Calculated properties

Q: What does LAK give for W (Im-3m, #229)?
A: The DOS near EF (about ±0.2 eV) is 0.345 states/eV per atom, the ⟨vF⟩ is 8.519 10⁵ m/s, the arithmetic mean of the Voigt and Reuss shear moduli is 153.0 GPa, the isotropic Young's modulus in the Voigt–Reuss–Hill (VRH) scheme is 393.6 GPa, the C11 is 540.3 GPa and the C12 is 190.4 GPa.
Experiment gives it a shear modulus of 151.4 GPa (single crystal, maximum over crystal directions), a Young's modulus of 411 GPa (fiber), a C11 of 523.5 GPa (295 K, ultrasonic interferometry) and a C12 of 204.5 GPa (single crystal, 300 K, adiabatic).

Q: What does DFT-PBE give for ordered Sn0.25Ge0.25Si0.5O2 (Immm, #71)?
A: The hole effective mass mh* harmonically averaged over directions is 1.374 m₀.

Q: What does PET-OMat-S (machine-learned potential) give for VW4Si10 (I4/mmm) (at 6 GPa)?
A: The cell volume per atom is 13.2 Å^3/atom.

Task: estimate the DFT (LDA) result for TaZrTe4 (P2/m, #10).
Answer: DOS near EF (about ±0.2 eV) 0.539 states/eV per atom

Task: estimate the DFT-r2SCAN result for TaWMo2P4 (Amm2, #38).
Answer: cell volume per atom 14.8 Å^3/atom

Q: What does DFT-PBE give for CuO2 (Fd-3m, #227) (at 8 GPa)?
A: The cell volume per atom is 10.6 Å^3/atom.
In the lab, CuO2 (Fmmm) at ambient pressure shows a volume of 18.93 Å³/atom (diffraction).

Task: estimate the DFT-PBE result for Fe4Co3Ni (I4/mmm, #139) (-2.4% biaxial strain in the (100) plane).
Answer: cell volume per atom 11.2 Å^3/atom

Q: What does LAK give for WMoSeTe3 (Pm) (remark: doubtful: it includes the strain energy of another functional's geometry)?
A: The E_f is -0.12 eV atom⁻¹.

Task: estimate the MACE-MPA-0 (machine-learned potential) result for HfMoN2 (P3m1).
Answer: arithmetic mean of the Voigt and Reuss shear moduli 146.6 GPa, isotropic Young's modulus in the Voigt–Reuss–Hill (VRH) scheme 381.0 GPa, C11 501.3 GPa, C12 202.4 GPa, C13 207.6 GPa and C33 632.9 GPa

Task: estimate the PET-OMat-S (machine-learned potential) result for Ti2TaPd3Ge3 (Amm2, #38) (+3% biaxial strain in the (100) plane, other dimensions held).
Answer: elastic strain energy 28.46 meV/atom and mean in-plane stress (negative in compression) 8.799 GPa

Q: What does DFT-PBE give for WNBr (Cmmm, #65)?
A: The calculated energy band gap is 0.00 eV.

Task: estimate the DFT-PBE result for ordered Ga0.5Al1.5O3 (Cm, #8) (+2% uniaxial strain along [100], other dimensions held).
Answer: mean nearest-neighbour (NN) spacing 1.819 Å, distance from oxygen to the closest atom in its first coordination shell 1.779 Å and longest O–neighbour distance in the first coordination sphere 2.091 Å

Task: estimate the DFT-PBE result for cubic BaTiO3 (Pm-3m, #221) (+3% biaxial strain in the (001) plane, other dimensions held).
Answer: mean nearest-neighbour (NN) spacing 2.209 Å, distance from barium to the closest atom in its first coordination shell 2.886 Å and longest Ba–neighbour distance in the first coordination sphere 2.928 Å

Task: estimate the DFT-PBE result for ScAlN2 (P3m1).
Answer: a-axis length 3.340 Å, c 5.210 Å, theoretical density 3.298 g/cm3, mean nearest-neighbour (NN) spacing 1.953 Å, distance from scandium to the closest atom in its first coordination shell 2.035 Å and longest Sc–neighbour distance in the first coordination sphere 2.167 Å

Task: estimate the PET-MAD-S 1.6+D3(BJ) (machine-learned potential) result for Y6ScAlN8 (C2/m).
Answer: bulk modulus B 164 GPa

Task: estimate the PET-OMat-S (machine-learned potential) result for LaNi3Pb2 (P6/mmm, #191) (remark: without LO-TO splitting).
Answer: highest Γ-point phonon frequency 212 cm⁻¹